How well do first-principles methods describe pyrochlore Mn2Sb2O7?

Lattice constant a
- calculated, PBE+U: 10.29 Å
- experiment: 10.12 Å (X-ray powder diffraction)